Computed values

Task: estimate the HISS result for BaPdTe [P-6m2].
Answer: calculated widest gap near the Fermi level 0.771 eV and calculated gap between filled and empty levels 0.771 eV

Q: What does r2SCAN meta-GGA give for bismuth monobromide (BiBr) [P-1]?
A: The calculated widest gap near the Fermi level is 0.745 eV and the calculated gap between filled and empty levels is 0.745 eV.
In experiments on BiBr (C2/m), the band gap is 0.22 eV (infrared absorption at room temperature).

Task: estimate the DD-PBE0 result for N substituting for O (next to 1 Hf and 2 Zr) in HfZr2TiO8 [C2/m] (1 in 24).
Answer: calculated widest gap near the Fermi level 2.712 eV, calculated gap between filled and empty levels 2.712 eV, net spin moment of the cell 1 μB and largest spin moment on one atom 0.686 μB

Q: What does HISS give for the Sb_Te defect in Sc2Se2Te [Immm] (1/9 substitution)?
A: The calculated widest gap near the Fermi level is 1.099 eV, the calculated gap between filled and empty levels is 1.099 eV, the net spin moment of the cell is 1 μB and the largest spin moment on one atom is 0.462 μB.

Q: What does DSH give for the Na_Hf defect in tetragonal strontium hafnate [I4/mcm] (doped with 25% sodium)?
A: The calculated widest gap near the Fermi level is 1.919 eV, the calculated gap between filled and empty levels is 0.000 eV, the net spin moment of the cell is 3 μB and the largest spin moment on one atom is 0.518 μB.
When undoped SrHfO3 (cubic perovskite, Pm-3m) is measured, the band gap is 6.1 eV.

Q: What does HSE06 hybrid DFT give for the Sn_Al defect (site 1 of 4) in Al7P6As [Imm2] (1/14 substitution)?
A: The calculated widest gap near the Fermi level is 2.048 eV and the calculated gap between filled and empty levels is 0.000 eV.

Q: What does HSE12+SOC give for the S_Te defect in GaBiTe2 [R-3m] (1/14 substitution)?
A: The calculated widest gap near the Fermi level is 0.456 eV and the calculated gap between filled and empty levels is 0.456 eV.

Q: What does r2SCAN+D3(BJ)-ATM give for the As_S defect (site 1 of 3) in a sheet of Hf2Pt2S3Se5 (1/9 substitution)?
A: The calculated widest gap near the Fermi level is 0.724 eV and the calculated gap between filled and empty levels is 0.724 eV.

Task: estimate the r2SCAN meta-GGA result for the neutral V_Sn defect in ZnSnSiO5 [Amm2] (supercell of 48 atoms).
Answer: calculated widest gap near the Fermi level 2.307 eV and calculated gap between filled and empty levels 0.000 eV

Q: What does SCAN+rVV10 give for the Sb_Te defect in CuInSTe [Cc] (1/8 substitution)?
A: The calculated widest gap near the Fermi level is 0.263 eV and the calculated gap between filled and empty levels is 0.000 eV.

Q: What does r2SCAN+D3(BJ) give for the Cl_S defect in Sn2TeS6 [P-31m] (1/18 substitution)?
A: The calculated widest gap near the Fermi level is 0.986 eV and the calculated gap between filled and empty levels is 0.000 eV.

Task: estimate the HSE06 hybrid DFT result for Br substituting for C in C [Fd-3m] (1 in 54).
Answer: calculated widest gap near the Fermi level 2.563 eV and calculated gap between filled and empty levels 0.000 eV
When undoped C (diamond, Fd-3m) is measured, the band gap is 5.5 eV (bulk).